Task: estimate the HSE06 hybrid DFT result for Rb₂TlLuF₆ (Pc).
Answer: volume 21 Å³ per atom

Q: What does HSE06 hybrid DFT give for rocksalt strontium oxide?
A: The volume is 17 Å³ per atom.
As measured, it has a volume of 17.01 Å³/atom (diffraction).

Task: estimate the r2SCAN+rVV10 result for Cs2NaYBi2 (P-4m2).
Answer: volume 42 Å³ per atom

Q: What does r2SCAN+rVV10 give for rubidium niobate (P4mm)?
A: The volume is 14 Å³ per atom.
Experimentally, RbNbO3 (P-1) has a volume of 17.27 Å³/atom (diffraction).

Task: estimate the r2SCAN meta-GGA result for Ta₆Ni₇Ir₂Pt₅ (Cm).
Answer: volume 14 Å³ per atom

Task: estimate the r2SCAN+U+rVV10 result for Rb5Fe3Cl12 (Cm).
Answer: volume 29 Å³ per atom

Task: estimate the r2SCAN+rVV10 result for MnVO₄ (P-1).
Answer: volume 10 Å³ per atom

Task: estimate the r2SCAN meta-GGA result for NaMn₂CuP₂ (P4/nmm).
Answer: volume 17 Å³ per atom

Task: estimate the r2SCAN meta-GGA result for CuMgTeSe₃ (P2₁).
Answer: volume 22 Å³ per atom

Task: estimate the r2SCAN+rVV10 result for KBeGaAs2 (I-4m2).
Answer: volume 22 Å³ per atom

Q: What does r2SCAN+rVV10 give for CdHfS₃ (R-3)?
A: The volume is 22 Å³ per atom.

Task: estimate the r2SCAN meta-GGA result for Sr₂ThO₄ (Pbam).
Answer: volume 17 Å³ per atom

Task: estimate the r2SCAN+U result for CoInCl₃ (Pnma).
Answer: volume 23 Å³ per atom

Q: What does DFT (PBE) give for LiSrHTe (P3m1)?
A: The volume is 21 Å³ per atom.

Task: estimate the DFT (PBE) result for H₃B₇O₆S₃ (R3).
Answer: volume 32 Å³ per atom

Q: What does r2SCAN meta-GGA give for MnRhIr (P4/mmm)?
A: The volume is 14 Å³ per atom.

Q: What does r2SCAN meta-GGA give for ordered LuAs₀.₂₅P₀.₇₅ (R-3m)?
A: The volume is 21 Å³ per atom.

Task: estimate the r2SCAN meta-GGA result for Cs₂LiBiF₆ (Fm-3m).
Answer: volume 18 Å³ per atom

Task: estimate the r2SCAN meta-GGA result for nickel diphosphide (P-1).
Answer: volume 14 Å³ per atom
In the lab, NiP2 (C2/c) shows a volume of 14.59 Å³/atom (diffraction).

Q: What does r2SCAN meta-GGA give for SrBiF₇ (C2/c)?
A: The volume is 16 Å³ per atom.

Q: What does DFT (PBE) give for BaCr2F7 (Imma)?
A: The volume is 17 Å³ per atom.

Q: What does DFT (PBE) give for zinc fluoride (P3₁21)?
A: The volume is 19 Å³ per atom.
Measurements on ZnF2 (P42/mnm) find a volume of 11.55 Å³/atom (diffraction).

Task: estimate the r2SCAN meta-GGA result for Ti₂VC₃ (P-3m1).
Answer: volume 10 Å³ per atom

Q: What does r2SCAN meta-GGA give for CaZn₂P₂ (P-3m1)?
A: The volume is 19 Å³ per atom.
Experimentally, CaZn2P2 (P-3m1) has a volume of 19.31 Å³/atom (diffraction).